DFT results

CdHgZnS3 (cadmium mercury zinc sulfide) [Imm2, #44] | PET-OMAD-S+D3(BJ) (machine-learned potential) | bulk modulus B0 70 GPa
YGa2AlN4 (yttrium gallium aluminum nitride) [Cmm2, #35] | BLYP | E_form -1.03 eV atom⁻¹
Ta3VO10 (tantalum vanadium oxide) [Amm2, #38] | r2SCAN meta-GGA | unit-cell edge length a 6.998 Å | length of lattice vector b 7.027 Å | unit-cell parameter c 9.248 Å
PdNiAl3 intermetallic [P3m1, #156] | revPBE | DOS within ~0.4 eV of EF 0.259 states/eV per atom
InSbTe3 [R3m, #160] | optB88-vdW | volume 33.6 Å³ per atom
AlInPAs [P3m1, #156], (11-20) facet, 8.2 Å thin film | HSE06 hybrid DFT | calculated Eg^dir 2.517 eV
α-quartz SiO2 [P3_121, #152] | HSE06+D3(BJ) | calculated Eg^dir 7.990 eV; vs expt.: SiO2 (P42/mnm): optical gap = 8.75 eV (single crystal, 290 K, optical absorption threshold)
ordered In0.4Ga0.6As [R3m, #160], (11-20) facet, 6.2 Å thin film | PET-MAD-S 1.6 (machine-learned potential) | surface energy 0.64 J m⁻²
WMoC (tungsten molybdenum carbide) [P3m1, #156] | DFT (PBE) | DOS within ~0.4 eV of EF 0.483 states/eV per atom
GaAl2P2Sb [P3m1], neutral Sb-on-Ga antisite, 24-atom cell, from the pure elements | PBE+D3(BJ) (remark: doubtful: it includes the strain energy of another functional's geometry) | defect formation energy 2.26 eV
In2Bi [P63/mmc], neutral Bi vacancy, 36-atom cell | DFT (PBEsol) | DOS within ~0.4 eV of EF 0.472 states/eV per atom
cubic BP, (110) facet, 6.4 Å thin film | WC (remark: doubtful: it includes the strain energy of another functional's geometry) | surface energy 2.13 J m⁻²
HfZrGe2O8 [I-4], Bi substituting for Ge (site 1 of 2), 1 in 4 | r2SCAN meta-GGA | total spin magnetic moment of the cell 1 μB | maximum spin magnetic moment on a single atom 0.172 μB
LuTe2 [P4/nmm] | r2SCAN meta-GGA (remark: doubtful) | DOS within ~0.4 eV of EF 0.127 states/eV per atom
K2AgNbS4 (potassium silver niobium sulfide) [Fddd, #70] | MS2 (remark: doubtful: it includes the strain energy of another functional's geometry) | E_form -1.06 eV atom⁻¹
cuprostibite (Cu2Sb), Sn_Sb, with 12.5% tin | DFT (PBE) | DOS within ~0.4 eV of EF 0.308 states/eV per atom
LaBi3 intermetallic [Pm-3m, #221], (111) facet, 8.7 Å thin film | DFT (PBE) | vacuum work function 3.81 eV
TiGeO4 [Cmmm], (010) surface, 16.1 Å film | PBE0 | E_vac − E_CBM 5.80 eV
Ga4TeSe2S [P3m1], neutral S-on-Ga antisite (site 3 of 4), 32-atom cell | r²SCAN+D3(BJ) | total spin magnetic moment of the cell 0.963 μB | maximum spin magnetic moment on a single atom 0.325 μB
CsCl-type CoSi [Pm-3m] | DFT (PBE) | DOS within ~0.4 eV of EF 0.653 states/eV per atom | spin polarization near the Fermi level -37.10 % | maximum spin magnetic moment on a single atom 0.551 μB
CdSnSb2 (cadmium tin antimonide) [R3m, #160] | DFT (PBE) | unit-cell edge length a 4.703 Å | unit-cell parameter c 22.76 Å | density 5.424 g cm⁻³ | mean distance to the closest neighbouring atom 2.837 Å | shortest interatomic distance 2.784 Å
ordered Sc0.5In0.5N [R-3m, #166], Zr_Sc, biaxially strained by +1.2% in the (0001) plane ({111} in cubic notation), 14.3% replaced by zirconium | DFT (PBE) | calculated largest eigenvalue gap in the neighborhood of the Fermi level 1.926 eV | calculated occupied-unoccupied gap 0.000 eV
MgHfO3 (magnesium hafnium oxide) [R3c, #161] | DFT (PBE) (remark: doubtful) | mean distance to the closest neighbouring atom 2.044 Å
NbHfCN [R3m, #160], (11-20) facet, 6.3 Å thin film | DFT (PBEsol) | DOS within ~0.2 eV of EF 0.428 states/eV per atom